First-principles data

Calculations on PbZrO₂Se (P4/mmm, no. 123) (at 5 GPa) with PET-OMat-S (machine-learned potential) (remark: without LO-TO splitting) yield a highest-frequency Γ mode without LO–TO splitting of 430 cm⁻¹.
Calculations on intermetallic Mo₂RhNiAl₄ (R3̄m, no. 166) (at 12 GPa) with DFT-PBEsol yield a computed energy band gap of 0.00 eV.
Calculations on platinum tin niobium sulfide (PtSn₂Nb₂S₁₀) (Cm, no. 8) (+4.5% shear strain between [001] and [010]) with PBE0@PBE (remark: doubtful: the cells may differ in a second way, such as a distortion that only some of them made, so their differences needn't come from the stated change) yield a computed energy band gap of 1.12 eV.
Calculations on Sn₂Ge₃Se₃Te₂ (R3m, no. 160) (+1.2% uniaxial strain along [010]) with DFT-PBEsol yield a unit cell dimension c of 51.39 angstrom, a ρ of 6.170 g cm⁻³, an average nearest-neighbor distance of 2.810 angstrom, a shortest Sn–neighbor distance in the first coordination shell of 2.839 angstrom, a longest Sn bond length in the first coordination shell of 3.118 angstrom and an average transverse strain of -0.393 %.
With SevenNet-l3i5 (machine-learned potential), we obtain for Sr₂Zr₂SSe₅ (Amm2, no. 38) a formation energy from the elements of -1.50 eV/atom.
With PBE+U, we obtain for Dy2Mn2O7 (Fd-3m) a formation energy from the elements of -2.90 eV/atom.
Calculations on indium iron gallium oxide (InFe₂GaO₆) (P3̄m1, no. 164) (+0.75% biaxial strain in the (10-10) plane) with MACE-MPA-0 (machine-learned potential) yield an average volume per atom of 11.8 Å³/atom.
Calculations on MgGeO₃ (C2/m, no. 12) (+2% biaxial strain in the (001) plane) with revPBE+D3(BJ) yield a computed smallest direct gap of 2.841 eV. Experiment gives unstrained MgGeO3 (Pbca) an optical gap of 5.68 eV (polycrystal, 295 K, diffuse reflectance).